crystal  space group  theory  lowest direct quasiparticle bandgap at the evGW₀ level [eV]  measured
KLiZnS2  P3m1  evGW0 from r2SCAN  3.94  -
sodium lithium niobium oxide (Na$_{2}$LiNb$_{3}$O$_{9}$)  P3c1  evGW0 from r2SCAN  5.28  -
strontium magnesium zinc phosphide (SrMgZn$_{4}$P$_{4}$)  C2/m  evGW0 from PBE  1.53  -
ordered Ba$_{0.5}$Sr$_{0.5}$TiO$_{3}$  R3m  evGW0 from r2SCAN  4.42  Ba0.5Sr0.5TiO3 (alloy, Pm-3m): smallest direct gap 3.96 eV (film, optical transmittance)